Computed values

With GGA-PBEsol, we obtain for FeCo3 (C2/m) (-2.4% biaxial strain in the (001) plane) a d_max from Co to its first coordination shell of 2.517 Å and a perpendicular strain ε⊥ along the (001) normal of 2.416 %.
Calculations on LiAg3 (P63/mmc) (+2% biaxial strain in the (0001) plane) with GGA-PBEsol yield a unit cell dimension a of 5.745 Å, a c lattice constant of 4.584 Å, a mass per unit volume of 8.378 g/cm³, an avg. NN distance rNN of 2.820 Å, a shortest Li–neighbor distance in the first coordination shell of 2.820 Å and a d_max from Li to its first coordination shell of 2.873 Å.
Calculations on Sn2SSe3 (P3m1) with PBE+D3(BJ) yield a CBM effective mass of 0.29 m0.
Calculations on Zn3Te2S (Cmc21) with mBJ yield a computed energy band gap of 2.8 eV.
With PET-MAD-S 1.6 (machine-learned potential), we obtain for Sc3LuLa4O12 (P-1) (+1% uniaxial strain along [001]) an energy relative to the unstrained structure of 0.713 meV atom⁻¹ and a uniaxial normal stress (compression negative) of 1.722 GPa.
With PET-OMat-S (machine-learned potential), we obtain for PdNi3GeSi3 (Pm) an E_f of -0.4 eV/atom.
Calculations on MoSi3O8 (P-4m2) (at 12 GPa) with GGA-PBE yield a magnetization M of 0.0 μB/atom.
With GGA-PBEsol, we obtain for WC-type vanadium monocarbide (+2% biaxial strain in the (0001) plane, other dimensions held) a frequency of the lowest Γ-point optical mode (negative values denote imaginary frequencies) of 487.3 cm⁻¹.
When InP (F-43m) is measured, the formation enthalpy is -88.7 kJ/mol (298 K). Calculations on NaCl-type indium(III) phosphide with MACE-MPA-0 (machine-learned potential) yield an E_f of 0.0 eV/atom.
With PET-OMat-S (machine-learned potential), we obtain for ordered Hf0.5Zr0.5O2 (P-4m2) (+0.75% biaxial strain in the (001) plane) an energy relative to the unstrained structure of 2.186 meV atom⁻¹ and an average in-plane stress (tensile positive) of 4.053 GPa.
In experiments on unstrained CuAu3 (Pm-3m), the volume is 15.76 Å³/atom (diffraction). Calculations on CuAu3 (Pm-3m) (+1% biaxial strain in the (001) plane) with EAM (force field) yield an atomic volume of 16 Å^3/atom.
Experiment gives MnBr2 (trigonal, P-3m1) at ambient pressure an ordered moment of 5 μB (for Mn, 1.35 K). Calculations on manganese dibromide (MnBr2) (C2/m) (at 1 GPa) with r²SCAN+rVV10 yield a largest local magnetic moment (spin contribution) of 4.486 μB.